Computed values

- orthorhombic boron monosulfide (BS) (space group #42), on the lattice of BSe: r2SCAN+rVV10 mean nearest-neighbor separation 1.885 Å, S-site bond length averaged over the 3 nearest neighbours 2.042 Å
- triclinic C$_{18}$H$_{14}$O$_{2}$S$_{2}$ (space group #2), at 1 GPa: SCC-DFTB+LJ (tight binding) (remark: doubtful) m$_{h}$* (harmonic average over directions) 4.215 m0
- tetragonal AgAlGeO$_{4}$ (space group #82), -1.2% biaxial strain in the (001) plane: r²SCAN volume per atom 14.2 Å³ per atom
- orthorhombic BaGa$_{4}$O$_{7}$ (space group #31), +1% biaxial strain in the (001) plane: SevenNet-l3i5 (machine-learned potential) volume per atom 15.3 Å³ per atom
- Ce2CuAuO2S2 (space group P21/m): optPBE-vdW maximum local spin moment 0.573 Bohr magnetons
- rhombohedral MgLa$_{2}$ZrO$_{6}$ (space group #148): M06-HF strong-absorption onset (α = 10 μm⁻¹) 13.46 eV, optical reflectance for 589 nm light 6.665 %, n at 589 nm 1.696, imaginary refractive index (589 nm) 0.000, n at 193 nm 1.765, imaginary refractive index (193 nm) 0.000
- SrMg2Ti2O7 (space group Cm), Cm order with 50% unlike pairs: GGA-PBEsol (remark: doubtful: it relaxed to a cell whose proportions differ from the given one's by over 8%) m$_{h}$* (harmonic average over directions) 1.827 m0, configurational energy (Imm2 ordering taken as zero) 92.45 meV atom⁻¹
- monoclinic Li$_{4}$NiPtSe$_{4}$ (space group #8): SevenNet-l3i5 (machine-learned potential) volume per atom 18.0 Å³ per atom
- TiRuAl5 (space group P4/mmm): HSE06 D(E) averaged from about 0.2 eV below to about 0.2 eV above E$_{F}$ 0.277 states/eV per atom
- Ta4MoRuC2N4 (space group Cm), +0.5% biaxial strain in the (001) plane: r²SCAN lattice parameter a 10.28 Å, length of lattice vector b 5.842 Å, cell length c 5.371 Å, theoretical density 11.93 g/cm^3, mean nearest-neighbor separation 2.046 Å, smallest first-neighbour distance of ruthenium 2.040 Å
- Cd4SSe2Te (space group P-4m2), +1% uniaxial strain along [001], other dimensions held: HSE06 mean nearest-neighbor separation 2.661 Å, smallest first-neighbour distance of cadmium 2.592 Å, longest Cd–X distance (X = first-shell neighbor) 2.813 Å
- tetragonal Ca$_{2}$TiS$_{2}$Se$_{2}$ (space group #139): PET-OMat-S (machine-learned potential) isotropic shear modulus μ (Hill approximation) 24.92 GPa, VRH Young's modulus 65.67 GPa, single-crystal elastic constant C11 108.3 GPa, single-crystal elastic constant C12 39.44 GPa, single-crystal elastic constant C13 37.73 GPa, single-crystal elastic constant C33 95.73 GPa
- Ba3HfMn2O9 (space group P3m1): TASK maximum local spin moment 3.063 Bohr magnetons
- brookite titanium(IV) oxide, +1.5% uniaxial strain along [100]: rigid-ion Morse (force field) volume per atom 10.9 Å³ per atom [expt.: unstrained TiO2 (Pbca): volume 10.72 Å³/atom (diffraction)]
- orthorhombic NaAs$_{3}$O$_{4}$I$_{2}$ (space group #38), at 4 GPa: PBEsol+D3(BJ) m$_{h}$* (harmonic average over directions) 0.514 m0
- orthorhombic Hf$_{4}$Mn (space group #72), +1% biaxial strain in the (001) plane: GGA-PBEsol volume per atom 19.7 Å³ per atom
- Ag2BeSiTe4 (space group I-42m): MACE-MPA-0 (machine-learned potential) isotropic shear modulus μ (Hill approximation) 14.05 GPa, VRH Young's modulus 37.97 GPa, single-crystal elastic constant C11 52.56 GPa, single-crystal elastic constant C12 36.47 GPa, single-crystal elastic constant C13 35.49 GPa, single-crystal elastic constant C33 62.96 GPa
- tetragonal TiZnIn$_{2}$ (space group #123): HSE06 formation enthalpy -0.15 eV/atom
- tetragonal CsMg$_{4}$Bi$_{3}$ (space group #123): LDA m$_{h}$* (harmonic average over directions) 0.780 m0
- orthorhombic ordered TiCl$_{1.5}$Br$_{1.5}$ (space group #38), +3% biaxial strain in the (010) plane, other dimensions held: HSE06+D3(BJ) calculated electronic band gap 1.65 eV
- monoclinic Ti$_{6}$NbAl$_{5}$ (space group #10), at 8 GPa: EV93 calculated electronic band gap 0.00 eV
- triclinic CsIBr$_{6}$ (space group #2): GGA-PBEsol volume per atom 39.0 Å³ per atom
- monoclinic NbVIr$_{10}$ (space group #12): vdW-DF-cx calculated electronic band gap 0.00 eV
- AuZn2Sn (space group P4/mmm), on the lattice of AuZn2Ag: HSE06 calculated electronic band gap 0.00 eV
- monoclinic C$_{10}$F$_{8}$ (space group #14), +2.4% uniaxial strain along [010], other dimensions held: rVV10 E$_{strained}$ − E$_{unstrained}$ 0.360 meV atom⁻¹, uniaxial stress σ (positive in tension) 0.430 GPa
- HfTiRhAg3 (space group P4mm): BLYP magnetic moment 0.00 μB per atom
- triclinic MoSeTe (space group #1): rev-vdW-DF2 formation enthalpy -0.39 eV/atom
- WGaI6 (space group F-43m): r2SCAN+SOC D(E) averaged from about 0.2 eV below to about 0.2 eV above E$_{F}$ 0.868 states/eV per atom
- orthorhombic PdSn$_{3}$ (space group #64), +1% biaxial strain in the (001) plane: r²SCAN longest Pd–X distance (X = first-shell neighbor) 2.966 Å, ε$_{⊥}$ (normal to the (001) plane) -0.718 %
- Hf3Zr3RuSb2 (space group P-62m): PET-MAD-S 1.6 (machine-learned potential) volume per atom 21.4 Å³ per atom
- cubic zinc monoselenide (ZnSe) (space group #225), at 2 GPa: r²SCAN D(E) averaged from about 0.2 eV below to about 0.2 eV above E$_{F}$ 0.266 states/eV per atom, average Fermi velocity 4.257 10⁵ m/s
- D019 Fe3Ga (space group P63/mmc), spins parallel: GGA-PBEsol magnetic moment 1.58 μB per atom